| compound | symmetry | theory | computed energy band gap [eV] | experiment |
|---|---|---|---|---|
| SrTi(BO3)2 | R-3 | HSE06 | 4.83 | - |
| MgTe | F-43m | HSE06 | 3.33 | band gap 3.6 eV |
| Tl2SnSb2Se6 | P-3 | an optimally tuned hybrid with spin-orbit coupling | 1.12 | - |
| Ba2Si5N8 | Pmn21 | HSE06 | 4.13 | optical gap 4.43 eV (at an unstated temperature, by diffuse reflection, on a powder) |
| ScP3O9 | Cc | r²SCAN+rVV10 | 5.87 | - |
| Ta2N | P-3m1 | r²SCAN | 0.00 | Ta2N (phase not stated): band gap 0 eV (metallic, no gap) |
| Sb4Se3SI4 | Pm | r²SCAN+rVV10 | 1.62 | - |
| Ba5OS4 | R-3m | r²SCAN | 2.51 | - |
| Sr3Zr2O7 | Cmcm | HSE06 | 5.08 | - |
| ZnIn2SnO6 | R3 | HSE06 | 3.02 | - |
| hedenbergite (CaFeSi2O6) | - | HSE06 | 3.62 | - |
| SrYSi4N7 | P63mc | HSE06 | 4.20 | - |
| YNiH3 | Cmcm | r²SCAN | 0.00 | - |
| cryolite-type Na3AlH6 | - | HSE06 | 4.11 | - |
| ordered GaAs0.875P0.125 | F-43m | GW (G₀W₀@r²SCAN) | 1.49 | - |
| monoclinic NiP2 | - | HSE06 | 1.08 | optical gap 0.73 eV (298 K) |